Simulation summary

When orthorhombic Sc3Ga2Al3As8 (Cmm2, orthorhombic) is calculated with DFT-PBEsol, the hole eff. mass (directional harmonic avg.) is 1.273 m_e. We ran DFT-PBEsol on CsKNa2Mg4Bi4 (I4mm) (remark: doubtful: the gap is so narrow that the bands may be inverted) and found that its hole eff. mass (directional harmonic avg.) is 0.414 m_e. When trigonal Al3Cu3SeS5 (P31m, trigonal) is calculated with r²SCAN+D3(BJ) (remark: doubtful), the hole eff. mass (directional harmonic avg.) is 1.378 m_e. When orthorhombic CBr3F (Pnma, orthorhombic) is calculated with HSE06+D3(BJ) (remark: doubtful), the hole eff. mass (directional harmonic avg.) is 3.247 m_e. When triclinic C6H8O4 (P1, triclinic) (pressurized to 2 GPa) is calculated with DFT (LDA), the hole eff. mass (directional harmonic avg.) is 3.435 m_e. We ran mBJ on InAl2Sb3 (Imm2) (+0.75% shear strain between [010] and [100]) and found that its hole eff. mass (directional harmonic avg.) is 0.203 m_e. When ZrSnSe2S2 (P-4) (at 3 GPa) is calculated with DFT (LDA) (remark: doubtful), the hole eff. mass (directional harmonic avg.) is 1.049 m_e. We ran GLLB-SC on monoclinic Hf2Zr2S5Se3 (Pm, monoclinic) and found that its hole eff. mass (directional harmonic avg.) is 0.340 m_e. We ran mBJ on KNbO3 (Amm2) (remark: doubtful) and found that its hole eff. mass (directional harmonic avg.) is 1.892 m_e. When BaAl2Hf2O8 (P-3) (on the lattice of BaAl2Ti2O8) is calculated with LAK, the hole eff. mass (directional harmonic avg.) is 4.220 m_e. When MgZn3SeSTe2 (Cm) is calculated with GLLB-SC, the hole eff. mass (directional harmonic avg.) is 0.310 m_e. We ran DFT (r2SCAN) on wurtzite MgSe (ε_[11-20] = -2.25%, uniaxial) and found that its hole eff. mass (directional harmonic avg.) is 0.717 m_e, its strain energy is 2.149 meV per atom and its axial stress under uniaxial loading (tensile positive) is -1.164 GPa. When tetragonal Ba2Sc2O5 (P4/mmm, tetragonal) (pressurized to 9 GPa) is calculated with DFT-PBEsol (remark: doubtful), the hole eff. mass (directional harmonic avg.) is 1.058 m_e. We ran SCAN+rVV10 on orthorhombic Al5GaP5As (Pmm2, orthorhombic) (applied [001]–[010] shear of +4.5%) and found that its hole eff. mass (directional harmonic avg.) is 0.336 m_e. When karrooite (MgTi2O5) (Cmcm) (-1.6% biaxial strain in the (010) plane) is calculated with GFN1-xTB (tight binding), the hole eff. mass (directional harmonic avg.) is 0.758 m_e, the strain energy is 3.733 meV per atom and the mean in-plane stress σ_∥ (positive = tensile) is -3.816 GPa. When rhombohedral Fr4HgP2 (R-3m, rhombohedral) is calculated with DFT-PBEsol, the hole eff. mass (directional harmonic avg.) is 0.820 m_e, the G_H is 6.45 GPa, the Young's modulus E in the Hill approximation is 16.81 GPa, the elastic modulus C11 is 23.95 GPa and the elastic modulus C12 is 10.10 GPa. When KMg4Bi3 (P4/mmm) is calculated with DFT (LDA), the hole eff. mass (directional harmonic avg.) is 0.361 m_e. When orthorhombic PbSiO3 (Pmmn, orthorhombic) is calculated with SCAN (remark: doubtful), the hole eff. mass (directional harmonic avg.) is 1.692 m_e. We ran DFT (r2SCAN) on rhombohedral Mn3CdO4 (R-3m, rhombohedral) and found that its hole eff. mass (directional harmonic avg.) is 1.018 m_e, its G_H is 57.78 GPa, its Young's modulus E in the Hill approximation is 154.8 GPa, its elastic modulus C11 is 249.1 GPa, its elastic modulus C12 is 125.5 GPa and its elastic modulus C13 is 115.7 GPa. We ran DFT-PBEsol on Ga2Al3AsSb4 (Cm) (-2% uniaxial strain along [010]) and found that its hole eff. mass (directional harmonic avg.) is 0.106 m_e, its strain energy is 2.998 meV per atom and its axial stress under uniaxial loading (tensile positive) is -1.718 GPa. When orthorhombic Li2Al2SeS3 (Amm2, orthorhombic) (P1 atomic arrangement with 50% mixed pairs) is calculated with DFT-PBEsol (remark: doubtful: it relaxed to a cell whose proportions differ from the given one's by over 8%), the hole eff. mass (directional harmonic avg.) is 1.383 m_e and the ΔE vs. C2 order is 125.9 meV per atom. In experiments on unstrained LiCrO2 (R-3m), the ordered moment is 2.68 μB (for Cr, give or take 0.13). When layered LiCrO2 (ε_[0001] = +0.8%, uniaxial) is calculated with DFT (r2SCAN) (remark: not the ground state), the hole eff. mass (directional harmonic avg.) is 3.534 m_e, the largest atomic spin magnetic moment is 2.871 μB, the strain energy is 0.242 meV per atom and the axial stress under uniaxial loading (tensile positive) is 1.535 GPa. When cubic NaBaTiBiO6 (F-43m, cubic) ((001) biaxial strain, ε = -0.5%) is calculated with BLYP (remark: doubtful), the hole eff. mass (directional harmonic avg.) is 1.370 m_e. We ran DFT (LDA) on monoclinic C5H12N2S (P21/c, monoclinic) (pressurized to 2 GPa) (remark: doubtful) and found that its hole eff. mass (directional harmonic avg.) is 3.704 m_e. When wakefieldite (YVO4) ((100) biaxial strain, ε = -2%) is calculated with DFT-PBEsol, the hole eff. mass (directional harmonic avg.) is 4.071 m_e and the mean in-plane stress σ_∥ (positive = tensile) is -7.360 GPa. We ran MVS on Na2PbSiSe4 (I-42m) and found that its hole eff. mass (directional harmonic avg.) is 0.850 m_e. When tetragonal CSe2 (P42/mnm, tetragonal) (pressurized to 4 GPa) is calculated with optB86b-vdW (remark: doubtful), the hole eff. mass (directional harmonic avg.) is 0.513 m_e. When triclinic C14H12F12I2N2 (P-1, triclinic) is calculated with optB88-vdW (remark: doubtful), the hole eff. mass (directional harmonic avg.) is 5.954 m_e. We ran SOGGA on rhombohedral LaCdPS (R-3m, rhombohedral) (applied [0001]–[1-100] shear of +5.4%) and found that its hole eff. mass (directional harmonic avg.) is 0.561 m_e, its strain energy is 6.979 meV per atom and its τ is 1.757 GPa. We ran DFT-PBEsol on monoclinic CaAgAuGeS4 (C2, monoclinic) and found that its hole eff. mass (directional harmonic avg.) is 0.436 m_e. We ran SCAN+rVV10 on orthorhombic ScAgHfSe4 (Imma, orthorhombic) and found that its hole eff. mass (directional harmonic avg.) is 0.300 m_e. We ran hybrid DFT (HSE06) on Mg3Ga2O6 (R3m) (remark: doubtful) and found that its hole eff. mass (directional harmonic avg.) is 2.286 m_e.